{"compound": "C52H46S4", "space_group": "P-1", "method": "rVV10", "atomic volume [Å3/atom]": 10.3}
{"compound": "Ga3AlP2SbAs", "space_group": "P1", "system": "at 1 GPa", "method": "PBEsol", "atomic volume [Å3/atom]": 22.4}
{"compound": "InAlP2", "space_group": "P3m1", "method": "LDA", "atomic volume [Å3/atom]": 22.4}
{"compound": "Mn2Pt5Co", "space_group": "P3m1", "method": "PBEsol", "atomic volume [Å3/atom]": 14.1}
{"compound": "YTaO4", "space_group": "P21", "method": "PBEsol", "atomic volume [Å3/atom]": 11.7, "experiment": "YTaO4 (P2/c): volume = 12.21 Å³/atom (diffraction)"}
{"compound": "In2AlGa5P6Sb2", "space_group": "Pm", "method": "r²SCAN", "atomic volume [Å3/atom]": 23.7}
{"compound": "C40 TiSi2", "space_group": "P6222", "method": "LDA", "atomic volume [Å3/atom]": 13.5, "experiment": "TiSi2 (Fddd): volume = 14.14 Å³/atom (diffraction)"}
{"compound": "Ru8Si", "space_group": "I4/mmm", "system": "-2.4% uniaxial strain along [110]", "method": "PBEsol", "atomic volume [Å3/atom]": 13.2}
{"compound": "MgZnLa2In2", "space_group": "Cmcm", "method": "PET-OMat-S (machine-learned potential)", "atomic volume [Å3/atom]": 28.0}
{"compound": "Mo3Pt5", "space_group": "Pmm2", "system": "+1.2% uniaxial strain along [100]", "method": "PBEsol", "atomic volume [Å3/atom]": 15.1}
{"compound": "NiLi2CuO4", "space_group": "P2/m", "method": "r²SCAN", "atomic volume [Å3/atom]": 8.6}
{"compound": "PtTaS2Te2", "space_group": "P3m1", "method": "vdW-DF2", "atomic volume [Å3/atom]": 26.5}
{"compound": "CdClI", "space_group": "P21/m", "method": "rev-vdW-DF2", "atomic volume [Å3/atom]": 31.6}
{"compound": "Hf2MoWO10", "space_group": "Pm", "method": "PBEsol", "atomic volume [Å3/atom]": 12.7}
{"compound": "YPtPO", "space_group": "P4/nmm", "method": "AM05", "atomic volume [Å3/atom]": 15.7}
{"compound": "IrCu11", "space_group": "P-62m", "method": "PBEsol", "atomic volume [Å3/atom]": 11.6}
{"compound": "C2HCl5", "space_group": "Pnma", "system": "at 2 GPa", "method": "rVV10", "atomic volume [Å3/atom]": 18.5}
{"compound": "Rb2Ag2HfTe4", "space_group": "C2/m", "system": "-1% biaxial strain in the (001) plane", "method": "SOGGA", "atomic volume [Å3/atom]": 29.7}
{"compound": "Y4InGaN2", "space_group": "P-6m2", "method": "HSE06", "atomic volume [Å3/atom]": 20.4}
{"compound": "normal spinel MgAl2O4", "method": "rigid-ion Morse (force field)", "atomic volume [Å3/atom]": 9.4, "experiment": "volume = 9.45 Å³/atom (diffraction)"}
{"compound": "CaIn5O8", "space_group": "F-43m", "method": "PBEsol", "atomic volume [Å3/atom]": 14.3}
{"compound": "LuBi", "space_group": "Pm-3m", "method": "MACE-MPA-0 (machine-learned potential)", "atomic volume [Å3/atom]": 27.9}
{"compound": "AgBC4PN3", "space_group": "R3m", "system": "-1.2% uniaxial strain along [11-20]", "method": "HSE06", "atomic volume [Å3/atom]": 20.8}
{"compound": "GaIn3AlN5", "space_group": "R3m", "method": "r²SCAN+D4", "atomic volume [Å3/atom]": 13.6}
{"compound": "Sr2AuBiO6", "space_group": "C2/m", "method": "r²SCAN", "atomic volume [Å3/atom]": 15.2}
{"compound": "Pb2Sn4Zn2SeS7", "space_group": "P1", "method": "PBEsol", "atomic volume [Å3/atom]": 24.1}
{"compound": "Ba2Nb5O9", "space_group": "P4/mmm", "method": "HSE06", "atomic volume [Å3/atom]": 13.2, "experiment": "volume = 13.29 Å³/atom (diffraction)"}
{"compound": "GdYSb2", "space_group": "R-3m", "method": "PBEsol", "atomic volume [Å3/atom]": 29.0}
{"compound": "RhSbS", "space_group": "Pmn21", "system": "+1.5% uniaxial strain along [100]", "method": "MACE-MPA-0 (machine-learned potential)", "atomic volume [Å3/atom]": 19.7}
{"compound": "SiGe11", "space_group": "C222", "method": "GFN1-xTB (tight binding)", "atomic volume [Å3/atom]": 24.2}
{"compound": "PbHgSeTe", "space_group": "P4mm", "method": "PET-OMat-S (machine-learned potential)", "atomic volume [Å3/atom]": 30.6}
{"compound": "Be3CdHg3S7", "space_group": "R3m", "system": "-0.5% uniaxial strain along [0001]", "method": "SevenNet-0 (machine-learned potential)", "atomic volume [Å3/atom]": 21.2}